Computed values

compound; space group; method; high-frequency dielectric constant ε_∞ (r2SCAN); experiment
alpha-PbO2-type SnO2; Pbcn; DFT-r2SCAN; 4.21; SnO2 (P42/mnm): electronic permittivity = 4.05 (average over crystal directions)
YAlTeO6; P312, trigonal; DFT-r2SCAN; 3.48; -
CsSc2SbO6; R-3, rhombohedral; DFT-r2SCAN; 3.00; -
MgZn7Pd2O10; P-4m2, tetragonal; DFT-r2SCAN; 4.76; -
Zn4In2As3I5; Amm2, orthorhombic; DFT-r2SCAN; 6.43; -
Bi2S3; C2/m, monoclinic; DFT-r2SCAN; 10.24; Bi2S3 (orthorhombic, Pnma): electronic permittivity = 10.9
FeGa3; P4_2/mnm, tetragonal; DFT-r2SCAN; 22.19; -
SrYAlTiO6; R3; DFT-r2SCAN; 4.52; -
PbSiF6; C2/c; DFT-r2SCAN; 2.59; -
AlSiPN4; P21/m; DFT-r2SCAN; 4.03; -
hexagonal ZnIn2S4; P-3m1, trigonal; DFT-r2SCAN; 6.12; ZnIn2S4 (layered): electronic permittivity = 6 (in the basal plane, 300 K, infrared)
Ca4Sb2S; I-42d, tetragonal; DFT-r2SCAN; 8.08; -
RbBaBi; P-62m, hexagonal; DFT-r2SCAN; 8.05; -
RbBaSnNbO6; P4/nmm, tetragonal; DFT-r2SCAN; 4.58; -
MgAlAsSe; R3m, rhombohedral; DFT-r2SCAN; 6.17; -
CsRb2GaOS2; P2_1/c, monoclinic; DFT-r2SCAN; 3.31; -